DFT results

In experiments on Lu2O3 (Ia-3), a = 10.39 Å (D5_3 (bixbyite type), diffraction). At the r2SCAN+D4 level, cubic lutetium oxide shows a cell length a of 10.338 Å.

Experiment gives LiCrGe2O6 (P21/c) a = 9.792, b = 8.715, c = 5.335 Å (monoclinic pyroxene, low-temperature, 2 K, neutron powder diffraction, on the paper's own axes). At the r2SCAN+rVV10 level, clinopyroxene LiCrGe₂O₆ [P2₁/c] shows a cell length a of 9.514 Å, a b-axis lattice constant of 8.687 Å, a lattice parameter c of 5.309 Å and a unit cell parameter beta of 103.04 deg.

When Ni3TeO6 (R3) is measured, a = 5.106, c = 13.762 Å (295 K, X-ray powder diffraction). At the revPBE+D3 level, rhombohedral nickel orthotellurate [R3] (remark: D3 may have made this false) shows a cell length a of 5.128 Å and a lattice parameter c of 13.830 Å.

Experiment gives AgInSe2 (I-42d) a = 6.102, c = 11.69 Å (chalcopyrite, 298 K). According to HSE06, chalcopyrite silver indium selenide has a cell length a of 6.168 Å and a lattice parameter c of 11.895 Å.

Experiment gives SnS (Pnma) a = 11.19, b = 3.98, c = 4.33 Å (295 K, synchrotron powder XRD, on the paper's own axes). According to rev-vdW-DF2, alpha-tin monosulfide [Pnma] has a cell length a of 11.291 Å, a b-axis lattice constant of 4.018 Å and a lattice parameter c of 4.341 Å.

As measured, RbSc(SeO3)2 (P63mc) has a = 5.593, c = 12.233 Å (298 K, diffraction). At the PBE0 level, RbSc(SeO3)2 [P63mc] shows a cell length a of 5.610 Å and a lattice parameter c of 12.668 Å.

Measurements on RbC8 (Fddd) find a = 4.94, c = 22.73 Å (KC8 type, on the paper's own axes). At the HSE06+D3 level, stage-1 rubidium graphite shows a cell length a of 4.935 Å, a b-axis lattice constant of 8.547 Å and a lattice parameter c of 22.006 Å.

In the lab, GdScO3 (Pnma) shows a = 5.742, b = 7.926, c = 5.482 Å (diffraction, on the paper's own axes). According to vdW-DF2, orthorhombic gadolinium scandate has a cell length a of 5.866 Å, a b-axis lattice constant of 8.127 Å and a lattice parameter c of 5.595 Å.

Measurements on Mg2Sn (Fm-3m) find a = 6.761 Å (cubic, powder, mechanically alloyed). According to vdW-DF3-opt2, antifluorite magnesium stannide has a cell length a of 6.767 Å.

Experiment gives SmAlO3 (Pnma) a = 5.29, b = 7.474, c = 5.291 Å (diffraction, on the paper's own axes). According to rVV10, orthorhombic samarium aluminate [Pnma] has a cell length a of 5.368 Å, a b-axis lattice constant of 7.570 Å and a lattice parameter c of 5.349 Å.

In the lab, Fe3Al (Fm-3m) shows a = 5.78 Å (DO3, given for 25-35 at.% Al). At the HSEsol level, cubic triiron aluminide [Fm3̄m] shows a cell length a of 5.820 Å.

Measurements on AlO(OH) (Pnma) find a = 9.425 Å (Pbnm b is Pnma a, on the paper's own axes). At the r2SCAN+D4 level, diaspore (AlO(OH)) [Pnma] shows a cell length a of 9.392 Å, a b-axis lattice constant of 2.836 Å and a lattice parameter c of 4.379 Å.